{"formula": "Nb2CSb", "sg": "R-3m", "xc": "LAK", "atomic volume [Å^3/atom]": 16.9}
{"formula": "MgZrRhZn", "sg": "F-43m", "xc": "r2SCAN", "atomic volume [Å^3/atom]": 16.8}
{"formula": "LiPS", "sg": "P21/m", "xc": "optB88-vdW", "atomic volume [Å^3/atom]": 19.2}
{"formula": "rock-salt ZrC", "sg": "Fm-3m", "case": "+3% biaxial strain in the (110) plane", "experimental value": "unstrained ZrC (Fm-3m): volume 12.98 Å³/atom (298 K, diffraction)", "xc": "PET-OMAD-S (machine-learned potential)", "atomic volume [Å^3/atom]": 13.3}
{"formula": "cubic GaAl6BN8", "sg": "F-43m", "xc": "PET-MAD-S 1.6 (machine-learned potential)", "atomic volume [Å^3/atom]": 10.0}
{"formula": "tetragonal ordered Mg0.5Hg0.5Si0.5Ge0.5As2", "sg": "I-4", "xc": "HSE06", "atomic volume [Å^3/atom]": 24.3}
{"formula": "hexagonal ZnHf4InC2", "sg": "P-6m2", "xc": "PBEsol", "atomic volume [Å^3/atom]": 16.6}
{"formula": "chalcopyrite AgInS2", "sg": "I-42d", "experimental value": "volume 24.16 Å³/atom (diffraction)", "xc": "HISS", "atomic volume [Å^3/atom]": 24.5}